According to DFT-PBE, the Sc2InN3 (10-10) surface (space group #164) (11.1 Å thick film) has an electron affinity of 3.42 eV.
At the DFT-PBEsol level, a freestanding sheet of VReS4 shows an electron affinity of 4.38 eV.
According to DFT-HSE06, Br substituting for Cl in a sheet of CdCl2 (cadmium chloride) (1 in every 24 substituted) has an electron affinity of 3.72 eV.
According to DFT (LDA), a freestanding sheet of PbBr2 (lead bromide) (space group #64) (1 ML) has an electron affinity of 4.29 eV.
According to HSE06@PBE, the (110) surface of Pb3SSeTe (space group I4mm) (9.3 Å film) has an electron affinity of 3.48 eV.
According to DFT-PBE, the (10-10) surface of wurtzite ZnS (space group P63mc) (13.3 Å film) has an electron affinity of 3.82 eV. Experiment gives ZnS (phase not stated) an electron affinity of 3.82 eV (300 K).
At the PBE0@PBE level, the fluorite-type strontium fluoride (110) surface (10.2 Å thick film) shows an electron affinity of 0.49 eV.
According to PBEsol+D3(BJ), the (100) surface of rutile GeO2 (space group P42/mnm) (4.4 Å film) has an electron affinity of 5.75 eV.
According to r2SCAN+D3(BJ), a freestanding sheet of beta-gallium selenide (1 ML) has an electron affinity of 3.50 eV. In experiments on GaSe (phase not stated), the electron affinity is 3.35 eV.
At the DFT (LDA) level, a sheet of orthorhombic GeS (space group Pnma) (2 layers) shows an electron affinity of 3.76 eV. When GeS (Pnma) is measured, the electron affinity is 4.11 eV (photoemission ionisation energy minus band gap).
According to HSE06@PBE, a freestanding sheet of Sn2PtS3Se3 (space group #8) (1 ML) (remark: doubtful) has an electron affinity of 4.50 eV.
At the DFT (LDA) level, a (10-10) slab of AgHF2 (silver bifluoride) (space group #166) (8.9 Å thick film) shows an electron affinity of 5.97 eV.
According to DFT-PBE, the (11-20) surface of YAlN2 (space group R3m) (3.4 Å film) has an electron affinity of 1.99 eV.
According to HSE06@PBE, the (100) surface of Ga2PAs (space group Pmn21) (5.9 Å film) has an electron affinity of 4.71 eV.
At the DFT-r2SCAN level, a (010)-oriented slab of InAlN2 (thickness ≈ 12 Å, indices referred to the ordered cell, Ga substituted for the outermost In) shows an electron affinity of 4.02 eV.
At the DFT-PBEsol level, the (010) surface of Bi2Sb2SeTe5 (space group Cm) (4.3 Å film) shows an electron affinity of 3.61 eV.
At the PBE+D3 level, a (010) slab of demicheleite-(I) (bismuth sulfoiodide) (4.2 Å thick film) shows an electron affinity of 3.80 eV. As measured, BiSI (Pnma) has an electron affinity of 4.3 eV (film, nanostructure, UPS ionisation energy minus optical gap).
According to DFT-PBE, the θ-alumina (001) surface (21.9 Å thick film) has an electron affinity of 3.68 eV. Experimentally, Al2O3 (amorphous) has an electron affinity of 3 eV.
According to DFT-PBE, a (11-20) slab of Cs2O (cesium oxide) (space group #166) (6.4 Å thick film) has an electron affinity of 1.64 eV. In experiments on Cs2O (R-3m), the electron affinity is 0.6 eV (approximate).
According to HSE06@PBE, the (100) surface of tetragonal TlInTe2 (space group I4/mcm) (12.6 Å film) has an electron affinity of 4.36 eV.
According to PBE0, the (11-20) surface of Sc2CSe (space group R3m) (7.6 Å film) has an electron affinity of 2.21 eV.
According to PBEsol+D3(BJ), the wurtzite cadmium selenide (10-10) surface (space group #186) (14.9 Å thick film) has an electron affinity of 4.67 eV. When CdSe (hexagonal, P63mc) is measured, the electron affinity is 4.95 eV.
At the DFT-HSE06 level, a freestanding sheet of WSTe (remark: doubtful) shows an electron affinity of 4.34 eV.
According to HSE06@PBE, the HfSiC2 (11-20) surface (space group #186) (8.4 Å thick film) has an electron affinity of 2.76 eV.